{"compound": "cubic Zr (zirconium)", "space_group": "Fm-3m, #225", "method": "DFT (PBEsol)", "remark": "doubtful", "ρ(300 K) [μΩ cm]": 30.9, "measured": "Zr (P63/mmc): resistivity 42.1 μΩ cm (polycrystal, 293 K, handbook value)"}
{"compound": "CaF2-type cobalt disilicide", "system": "+1% [110] uniaxial strain", "method": "DFT (PBEsol)", "ρ(300 K) [μΩ cm]": 9.3, "measured": "unstrained CoSi2 (Fm-3m): resistivity 15 μΩ cm (single crystal, 298 K, high residual resistivity from defects)"}
{"compound": "rock-salt scandium monosulphide", "system": "ε_biax = +2% in the (111) plane", "method": "DFT (PBEsol)", "remark": "doubtful", "ρ(300 K) [μΩ cm]": 32.9, "measured": "unstrained ScS (Fm-3m): resistivity 20 μΩ cm (300 K)"}
{"compound": "AuCu3-type YIn₃", "system": "ε_biax = +1% in the (001) plane", "method": "r2SCAN meta-GGA", "ρ(300 K) [μΩ cm]": 13.8, "measured": "unstrained YIn3 (Pm-3m): resistivity 8 μΩ cm (single crystal, 295 K, four-wire resistance)"}
{"compound": "CaF2-type PtGa₂", "system": "+3.38% [110]/[001] shear strain", "method": "DFT (PBEsol)", "ρ(300 K) [μΩ cm]": 11.3, "measured": "unstrained PtGa2 (Fm-3m): resistivity 19.05 μΩ cm (single crystal, 293 K, four-probe)"}
{"compound": "hexagonal AuAg₂Ga", "space_group": "P-6m2, #187", "method": "DFT (PBEsol)", "ρ(300 K) [μΩ cm]": 6.4}
{"compound": "face-centered cubic metallic silver", "system": "under 1.5 GPa", "method": "DFT (PBEsol)", "ρ(300 K) [μΩ cm]": 1.6, "measured": "Ag (Fm-3m) at ambient pressure: resistivity 1.6 μΩ cm (bulk)"}
{"compound": "AlCu", "space_group": "R-3m", "method": "r2SCAN meta-GGA", "ρ(300 K) [μΩ cm]": 5.5, "measured": "AlCu (C2/m): resistivity 11.4 μΩ cm"}
{"compound": "rock-salt yttrium monoarsenide", "space_group": "Fm-3m, #225", "method": "DFT (PBEsol)", "remark": "doubtful", "ρ(300 K) [μΩ cm]": 20.2}
{"compound": "fluorite-type PtAl2", "space_group": "Fm-3m", "method": "DFT (PBEsol)", "ρ(300 K) [μΩ cm]": 6.8}
{"compound": "AlB2-type scandium diboride", "space_group": "P6/mmm, #191", "system": "+0.75% [11-20]/[1-100] shear strain", "method": "r2SCAN meta-GGA", "ρ(300 K) [μΩ cm]": 8.7, "measured": "unstrained ScB2 (P6/mmm): resistivity 55 μΩ cm"}
{"compound": "hexagonal RhRu₃", "space_group": "P-6m2, #187", "method": "r2SCAN meta-GGA", "ρ(300 K) [μΩ cm]": 8.8}
{"compound": "hcp Cd", "space_group": "P63/mmc", "method": "DFT (PBEsol)", "ρ(300 K) [μΩ cm]": 7.8, "measured": "resistivity 6.8 μΩ cm (hcp, 293 K)"}
{"compound": "L12 LuAl3", "space_group": "Pm-3m", "method": "r2SCAN meta-GGA", "ρ(300 K) [μΩ cm]": 6.9}
{"compound": "bcc elemental rubidium", "system": "under 3 GPa", "method": "r2SCAN meta-GGA", "ρ(300 K) [μΩ cm]": 4.6, "measured": "Rb (Im-3m) at ambient pressure: resistivity 12.84 μΩ cm (293.15 K)"}
{"compound": "tetragonal Ta₃Mo", "space_group": "P4/mmm, #123", "method": "DFT (PBEsol)", "ρ(300 K) [μΩ cm]": 11.4}
{"compound": "monoclinic Na (elemental sodium)", "space_group": "C2/m, #12", "method": "DFT (PBEsol)", "ρ(300 K) [μΩ cm]": 3.6, "measured": "Na (Im-3m): resistivity 4.75 μΩ cm (295 K, ideally pure)"}
{"compound": "hexagonal ScSe (scandium monoselenide)", "space_group": "P6₃/mmc, #194", "system": "constrained to the ScTe lattice", "method": "DFT (PBEsol)", "ρ(300 K) [μΩ cm]": 93.3}
{"compound": "Al3Ag", "space_group": "P4/mmm", "method": "DFT (PBEsol)", "ρ(300 K) [μΩ cm]": 4.4}
{"compound": "cubic Ti₄CN₃", "space_group": "Pm-3m, #221", "method": "DFT (PBEsol)", "ρ(300 K) [μΩ cm]": 15.1}
{"compound": "tetragonal Hf₂Ni", "space_group": "I4/mcm, #140", "method": "DFT (PBEsol)", "ρ(300 K) [μΩ cm]": 115.2}
{"compound": "trigonal AgCuTi", "space_group": "P3m1, #156", "method": "DFT (PBEsol)", "ρ(300 K) [μΩ cm]": 44.5}
{"compound": "tetragonal HfScN₂", "space_group": "P4/mmm, #123", "system": "superlattice period 1 + 1", "method": "DFT (PBEsol)", "remark": "doubtful", "ρ(300 K) [μΩ cm]": 9.3}
{"compound": "rhombohedral HfWVC₂", "space_group": "R3m, #160", "method": "DFT (PBEsol)", "ρ(300 K) [μΩ cm]": 20.3}
{"compound": "monoclinic WNbMo₂", "space_group": "P2/m, #10", "method": "DFT (PBEsol)", "ρ(300 K) [μΩ cm]": 4.3}
{"compound": "TaWMoRu", "space_group": "F-43m", "method": "r2SCAN meta-GGA", "ρ(300 K) [μΩ cm]": 46.3}
{"compound": "tetragonal Hf₂Pd", "space_group": "I4/mmm, #139", "system": "ε_biax = -0.5% in the (001) plane", "method": "DFT (PBEsol)", "ρ(300 K) [μΩ cm]": 15.9}
{"compound": "B1 tantalum(IV) carbide", "system": "ε_biax = -0.8% in the (001) plane", "method": "DFT (PBEsol)", "ρ(300 K) [μΩ cm]": 14.1, "measured": "unstrained TaC (Fm-3m): resistivity 25 μΩ cm (295 K, handbook value)"}
{"compound": "Ti2CGe MAX phase", "space_group": "P63/mmc", "method": "DFT (PBEsol)", "ρ(300 K) [μΩ cm]": 16.1, "measured": "resistivity 30 μΩ cm (211 MAX phase, 300 K)"}
{"compound": "B2 MgY", "space_group": "Pm-3m", "system": "+2.4% uniaxial strain along [110]", "method": "r2SCAN meta-GGA", "ρ(300 K) [μΩ cm]": 32.2}
{"compound": "CsCl-type CuPd", "method": "DFT (PBEsol)", "remark": "doubtful", "ρ(300 K) [μΩ cm]": 4.4, "measured": "resistivity 5.48 μΩ cm (polycrystal, 295 K, resistometry)"}
{"compound": "trigonal WMoCSi", "space_group": "P3m1, #156", "method": "r2SCAN meta-GGA", "ρ(300 K) [μΩ cm]": 23.1}